Computed values

Formula; Symmetry; Case; Functional; Remark; Result; measured
Mg3Nb6O11; P-3m1, #164; Al-on-Mg substitution (AlMg) (6-fold site), substitution level 1/6; DFT-r2SCAN; -; "calculated maximum bandgap in the neighbourhood of the Fermi energy 0.298 eV; calculated E_gap (HOMO-LUMO) 0.000 eV"; -
CaPbHf2O6; Imm2, #44; -; DFT-HSE06; -; "calculated maximum bandgap in the neighbourhood of the Fermi energy 4.492 eV; calculated E_gap (HOMO-LUMO) 4.492 eV"; -
KNa2Cu3P2; R-3m; -; DFT-PBEsol; -; "calculated maximum bandgap in the neighbourhood of the Fermi energy 0.513 eV; calculated E_gap (HOMO-LUMO) 0.513 eV"; -
TlInBr3; R3, #146; Ga-on-Tl substitution (GaTl) (site 1 of 2), substitution level 1/6; DFT-PBEsol; -; "calculated maximum bandgap in the neighbourhood of the Fermi energy 1.097 eV; calculated E_gap (HOMO-LUMO) 1.097 eV"; -
CuBSSe; I212121, #24; -; DD-r²SCANH; -; "calculated maximum bandgap in the neighbourhood of the Fermi energy 2.618 eV; calculated E_gap (HOMO-LUMO) 2.618 eV"; -
Al7P4As3; P1; neutral P vacancy (site 2 of 2), 28-atom cell; revM06; doubtful; calculated maximum bandgap in the neighbourhood of the Fermi energy 1.554 eV; -
Cs2Rb2HgBi2; R-3m, #166; Sb-on-Bi substitution (SbBi), 25% Sb doping; DD-PBE0; -; "calculated maximum bandgap in the neighbourhood of the Fermi energy 1.250 eV; calculated E_gap (HOMO-LUMO) 1.250 eV"; -
K2CuBr3; Pnma, #62; neutral Br vacancy (VBr) (site 1 of 3), cell size N_atoms = 48; r²SCANh; -; "calculated maximum bandgap in the neighbourhood of the Fermi energy 1.414 eV; calculated E_gap (HOMO-LUMO) 1.266 eV; M_tot per cell 1 μB; maximum local spin moment 0.169 μB"; -
beta-InSe; -; -; GW (G₀W₀@r²SCAN); -; "calculated maximum bandgap in the neighbourhood of the Fermi energy 1.413 eV; calculated E_gap (HOMO-LUMO) 1.413 eV"; band gap 1.34 eV (as the energy of the lowest free exciton, at 17 K, by optical absorption, on a single crystal)
Cs2LiYI6; Fm-3m, #225; -; TM; -; "calculated maximum bandgap in the neighbourhood of the Fermi energy 3.135 eV; calculated E_gap (HOMO-LUMO) 3.135 eV"; -
ferroelectric LiNbO3; R3c, #161; Cu-on-Li substitution (CuLi), 7.14% Cu doping; GW (G₀W₀@r²SCAN); -; "calculated maximum bandgap in the neighbourhood of the Fermi energy 2.965 eV; calculated E_gap (HOMO-LUMO) 2.965 eV"; undoped LiNbO3 (R3c): optical gap 3.78 eV (single crystal, indirect, non-reduced crystal, optical absorption)
Ba3Y4O9; R3, #146; Ce-on-Y substitution (CeY) (site 3 of 4), substitution level 1/8; DFT-HSE06; -; "calculated maximum bandgap in the neighbourhood of the Fermi energy 2.833 eV; calculated E_gap (HOMO-LUMO) 1.877 eV; M_tot per cell 1 μB; maximum local spin moment 0.879 μB"; undoped Ba3Y4O9 (R3): band gap 5.59 eV (powder, diffuse reflectance)